DFT results

rev-vdW-DF2 predicts that ScBN2 in P-3m1 has a density of 3.514 g/cm^3, a ⟨d_NN⟩ of 1.839 Å, an a-axis length of 2.931 Å, a lattice parameter c of 10.64 Å and a mean distance d_avg of the 3 nearest atoms from the Sc site of 1.922 Å.

GGA-PBEsol gives Mg2Mn3AlTe8 in R-3m a density of 5.416 g/cm^3, a ⟨d_NN⟩ of 2.743 Å, an a-axis length of 8.158 Å, a lattice parameter c of 20.13 Å and a mean distance d_avg of the 4 nearest atoms from the Te site of 2.755 Å.

GGA-PBE gives RuGe in F-43m a density of 6.962 g/cm^3, a ⟨d_NN⟩ of 2.378 Å, an a-axis length of 5.493 Å and a closest interatomic contact involving ruthenium of 2.378 Å.

GGA-PBEsol gives TlLiI2 in P4/mmm a density of 6.116 g/cm^3, a ⟨d_NN⟩ of 3.406 Å, an a-axis length of 3.950 Å, a lattice parameter c of 8.095 Å and a mean distance d_avg of the 8 nearest atoms from the Li site of 3.361 Å.

GGA-PBE predicts that GaLu3O6 in R3 has a density of 8.844 g/cm^3, a ⟨d_NN⟩ of 2.103 Å, an a-axis length of 5.540 Å, a lattice parameter c of 14.64 Å and a mean distance d_avg of the 6 nearest atoms from the Lu site of 2.257 Å.

GGA-PBEsol predicts that ZrSiC2 in P63mc has a density of 4.508 g/cm^3, a ⟨d_NN⟩ of 1.951 Å, an a-axis length of 3.354 Å and a mean distance d_avg of the 4 nearest atoms from the Zr site of 2.135 Å.

GGA-PBEsol predicts that CaPbZr2O6 in P4/mmm has a density of 6.235 g/cm^3, a ⟨d_NN⟩ of 2.228 Å, an a-axis length of 5.829 Å, a lattice parameter c of 4.121 Å and a mean distance d_avg of the 6 nearest atoms from the Zr site of 2.061 Å.

PBE+D3(BJ) predicts that NaSH in P4/nmm has a density of 1.737 g/cm^3, a ⟨d_NN⟩ of 1.838 Å, an a-axis length of 5.287 Å, a lattice parameter c of 3.833 Å and a closest interatomic contact involving sodium of 2.809 Å. Experimentally, NaSH (R-3m) has a density of 1.79 g/cm³ (given as specific gravity).

r2SCAN meta-GGA gives Na2MoO4 in Fd-3m (-0.5% uniaxial strain along [001]) a density of 3.680 g/cm^3, a ⟨d_NN⟩ of 1.943 Å, a shortest Na nearest-neighbour distance of 2.367 Å, a longest Na–neighbour distance in the first coordination sphere of 2.384 Å and an average Poisson strain of 0.116 %. Experiment gives unstrained Na2MoO4 (Fd-3m) a density of 3.5 g/cm³.

GGA-PBEsol gives c-BN a density of 3.512 g/cm^3, a ⟨d_NN⟩ of 1.562 Å, an a-axis length of 3.607 Å and a mean distance d_avg of the 4 nearest atoms from the B site of 1.562 Å. Measurements on BN (F-43m) find a density of 3.48 g/cm³ (cubic, zincblende, theoretical density) and a = 3.616 Å (cubic, 300 K).

GGA-PBEsol gives NaAgFBr in R3m a density of 5.045 g/cm^3, a ⟨d_NN⟩ of 2.524 Å, an a-axis length of 3.803 Å, a lattice parameter c of 18.11 Å and a mean distance d_avg of the 6 nearest atoms from the F site of 2.519 Å.

GGA-PBE gives Na3AuBr4 in I4/mmm a density of 4.558 g/cm^3, a ⟨d_NN⟩ of 2.944 Å, an a-axis length of 5.986 Å, a lattice parameter c of 11.91 Å and a mean distance d_avg of the 6 nearest atoms from the Na site of 2.999 Å.

GGA-PBEsol predicts that SiPdGe in P4/nmm has a density of 7.136 g/cm^3, a ⟨d_NN⟩ of 2.525 Å, an a-axis length of 3.398 Å, a lattice parameter c of 8.346 Å and a mean distance d_avg of the 12 nearest atoms from the Si site of 2.907 Å.

GGA-PBE gives CuAu-ordered InGaSb2 in P-4m2 a density of 5.353 g/cm^3, a ⟨d_NN⟩ of 2.753 Å, an a-axis length of 4.539 Å, a lattice parameter c of 6.443 Å and a closest interatomic contact involving gallium of 2.722 Å.

GGA-PBEsol predicts that LaZrC4 in C2/m has a density of 5.783 g/cm^3, a ⟨d_NN⟩ of 1.692 Å, an a-axis length of 7.516 Å, a unit cell dimension b of 3.552 Å, a lattice parameter c of 6.829 Å and a cell angle beta (conventional cell) of 118.8 deg.

PBE+D3(BJ) predicts that AgBiO2 in P4mm has a density of 9.555 g/cm^3, a ⟨d_NN⟩ of 2.289 Å, an a-axis length of 4.072 Å, a lattice parameter c of 3.656 Å and a mean distance d_avg of the 4 nearest atoms from the Bi site of 2.269 Å.

GGA-PBEsol predicts that hcp Y has a density of 4.721 g/cm^3, a ⟨d_NN⟩ of 3.482 Å, an a-axis length of 3.593 Å and a mean distance d_avg of the 12 nearest atoms from the Y site of 3.538 Å. When it is measured, the density is 4.47 g/cm³ and a = 3.647, c = 5.731 Å (diffraction).

GGA-PBEsol predicts that NaS in Fm-3m has a density of 2.091 g/cm^3, a ⟨d_NN⟩ of 2.796 Å, an a-axis length of 5.592 Å and a closest interatomic contact involving sodium of 2.796 Å. In experiments on NaS (α, Na2O2 type, P-62m), the density is 2.01 g/cm³.

GGA-PBEsol gives Ag6NAs in P-6m2 a density of 9.277 g/cm^3, a ⟨d_NN⟩ of 2.460 Å, an a-axis length of 4.437 Å, a lattice parameter c of 7.727 Å and a mean distance between the Ag site and its first-shell neighbors of 2.740 Å.

GGA-PBEsol predicts that PdPtNi2 in P2/m has a density of 13.54 g/cm^3, a ⟨d_NN⟩ of 2.594 Å, an a-axis length of 4.451 Å, a unit cell dimension b of 2.663 Å, a lattice parameter c of 4.616 Å and a cell angle beta (conventional cell) of 110.2 deg.

GGA-PBEsol gives SrHg2As2 in I4/mmm a density of 8.677 g/cm^3, a ⟨d_NN⟩ of 2.841 Å, an a-axis length of 4.308 Å, a lattice parameter c of 13.17 Å and a mean distance d_avg of the 16 nearest atoms from the Sr site of 3.612 Å.

GGA-PBEsol gives alpha-Li2O (+1.2% biaxial strain in the (110) plane) a density of 2.020 g/cm^3, a ⟨d_NN⟩ of 1.987 Å, a shortest O nearest-neighbour distance of 1.987 Å, a longest O–neighbour distance in the first coordination sphere of 2.009 Å and an ε_zz (z normal to the (110) plane) of -0.528 %. When unstrained Li2O (fluorite, Fm-3m) is measured, the density is 2.01 g/cm³ (X-ray).

GGA-PBE predicts that In4SbBi3 in Pmma (Pmma order with 50% unlike pairs) has a density of 8.157 g/cm^3, a ⟨d_NN⟩ of 3.119 Å, an a-axis length of 7.019 Å, a unit cell dimension b of 7.018 Å and a lattice parameter c of 9.984 Å.

PBE+D3(BJ) gives InBNP in P3m1 a density of 4.417 g/cm^3, a ⟨d_NN⟩ of 1.986 Å, an a-axis length of 3.362 Å, a lattice parameter c of 6.553 Å and a mean distance d_avg of the 3 nearest atoms from the In site of 2.030 Å.